DFT results

## Al2CuAg (space group #160)
PET-MAD-S 1.6 (machine-learned potential) results
volume per atom: 15 Å3/atom

## Sn2PbSrO6 (space group #123)
PBE results
volume per atom: 14 Å3/atom

## Gd2Mg3Ca3 (space group #166), under biaxial strain of -1.2% in the (0001) plane
PET-OMat-S (machine-learned potential) results
volume per atom: 32 Å3/atom

## Cd6SeSTe4 (space group P3), +1.2% uniaxial strain along [1-100]
Stillinger-Weber (force field) results
volume per atom: 31 Å3/atom

## CdZnO2 (space group P4/mmm)
LDA results
volume per atom: 11 Å3/atom

## Hf2V2N3 (space group R3m)
MACE-MPA-0 (machine-learned potential) results
volume per atom: 11 Å3/atom

## AlTi6N7 (space group #12)
SevenNet-0 (machine-learned potential) results
volume per atom: 10 Å3/atom

## ScInAlN3 (space group Cm), Cm order with 57% unlike pairs
LDA results
volume per atom: 13 Å3/atom

## cubic BP, under biaxial strain of +2.4% in the (001) plane
GFN1-xTB (tight binding) results
volume per atom: 12 Å3/atom
experiment: unstrained BP (F-43m): volume = 11.77 Å³/atom (diffraction)

## V3Sb2 (space group R-3m), -2% biaxial strain in the (0001) plane
MACE-MPA-0 (machine-learned potential) results
volume per atom: 17 Å3/atom

## CuMg2 (space group #70), uniaxial strain ∥ [010]: -2%
PBEsol results
volume per atom: 17 Å3/atom
experiment: unstrained CuMg2 (Fddd): volume = 18.22 Å³/atom (diffraction)

## ZrSiO4 (space group I41md)
LDA results
volume per atom: 10 Å3/atom
experiment: ZrSiO4 (I41/amd): volume = 10.90 Å³/atom (diffraction)

## SnCdO2 (space group #160)
PBE results
volume per atom: 17 Å3/atom

## CoAgCsF4 (space group #14)
PBE+U results
volume per atom: 22 Å3/atom

## NbWTi2O8 (space group Immm), +1.5% uniaxial strain along [100]
LDA results
volume per atom: 11 Å3/atom

## Ba2SrTi3O9 (space group Pmm2), -0.5% uniaxial strain along [100]
PBE results
volume per atom: 13 Å3/atom

## FeMnAs (space group #189)
PET-OMat-S (machine-learned potential) results
volume per atom: 13 Å3/atom
experiment: volume = 13.38 Å³/atom (diffraction)

## WNb4C5 (space group #166)
PBEsol results
volume per atom: 11 Å3/atom

## Al3AgNa2O6 (space group #15)
MACE-MPA-0 (machine-learned potential) results
volume per atom: 10 Å3/atom

## cotunnite-type CaH2
r2SCAN results
volume per atom: 12 Å3/atom
experiment: volume = 12.23 Å³/atom (293 K, diffraction)

## HfZr4CN4 (space group R-3m), +1% biaxial strain in the (11-20) plane
MACE-MPA-0 (machine-learned potential) results
volume per atom: 12 Å3/atom

## Se (space group #12), external pressure of 0.5 GPa
PBE+D3 results
volume per atom: 22 Å3/atom
experiment: Se (P21/c) at ambient pressure: volume = 30.13 Å³/atom (diffraction)

## Os4KCsO12 (space group #119)
SevenNet-0 (machine-learned potential) results
remark: doubtful
volume per atom: 15 Å3/atom

## Ni6ScSi6 (space group #191)
PBE results
volume per atom: 12 Å3/atom